Simulation summary

compound	symmetry	case	functional	remark	result	expt.
Al7P2N3Sb2	#8	-	DFT-LDA	-	electronic density of states near the Fermi level (within about 0.4 eV) 0.131 states/eV per atom	-
Ag2UO4	Cmmm	-	r2SCAN meta-GGA	-	lowest zone-centre optic mode frequency (negative when imaginary) -31.66 1/cm	-
Pd6CoTa	#187	-	DFT (PBEsol)	-	electronic density of states near the Fermi level (within about 0.2 eV) 0.813 states/eV per atom; spin polarization near the Fermi level -60.89 %; maximum atom-resolved spin moment 2.070 μB	-
Mo4ZrHfO16	#5	+1% biaxial strain in (001), no Poisson relaxation	HSE06 hybrid DFT	-	computed minimum direct band gap 4.391 eV; median optical transition energy 8.261 eV	-
Ni3Pt3GeSi5	#99	-	SCAN	doubtful: it includes the strain energy of another functional's geometry	ΔHf -0.5 eV/atom	-
SrCa2As2	P-3m1	-	HSE06 hybrid DFT	-	computed E_gap 2.2 eV	-
FeS	P-6m2	on the lattice of TiS	r2SCAN meta-GGA	doubtful	c44 29.87 GPa; ν (Hill average) 0.303; vL (polycrystal) 5.585 km s⁻¹; polycrystalline shear wave velocity 2.968 km s⁻¹; elastic Debye temperature θD 401.5 K	unstrained FeS (tetragonal anti-PbO type, P4/nmm): Debye temperature 257 K (single crystal, calorimetric, relaxation calorimetry)
Ag3RhCa4	#166	-	HSE06 hybrid DFT	-	ΔHf -0.3 eV/atom	-
Cd6BeS7	#146	-	HSE06 hybrid DFT	-	computed E_gap 2.5 eV	-
scheelite-type CaMoO4	I41/a	+2% biaxial strain in the (001) plane, other dimensions held	HSE06@PBE	-	computed minimum direct band gap 5.244 eV	unstrained CaMoO4 (I41/a): band gap 3.87 eV (powder, optical band gap)
Sn4ZnFe2	#166	-	AM05	not the ground state	electronic density of states near the Fermi level (within about 0.2 eV) 1.101 states/eV per atom; spin polarization near the Fermi level -59.66 %; maximum atom-resolved spin moment 1.655 μB	-
PbMoTiC	#186	-	DFT-LDA	-	electronic density of states near the Fermi level (within about 0.2 eV) 0.409 states/eV per atom	-
Cr2InGaO8	#164	-	DFT (PBEsol)	without LO-TO splitting	maximum zone-center phonon frequency (no LO-TO splitting) 1011 1/cm	-
IrCo3Ti2	#166	shear strain of +3.38% between the [11-20] and [0001] directions	r2SCAN meta-GGA	-	mean distance to the closest neighbouring atom 2.478 Å; shortest Ti nearest-neighbour distance 2.717 Å; distance from Ti to its farthest first-shell neighbor 2.948 Å	-
VSr3N3	#63	-	DFT (PBEsol)	-	CBM effective mass 0.98 m₀	-
FeH3	#221	-	WC	-	c12 107.2 GPa; c44 119.6 GPa; maximum atom-resolved spin moment 0.589 μB; ν (Hill average) 0.243; vL (polycrystal) 8.650 km s⁻¹; polycrystalline shear wave velocity 5.042 km s⁻¹	-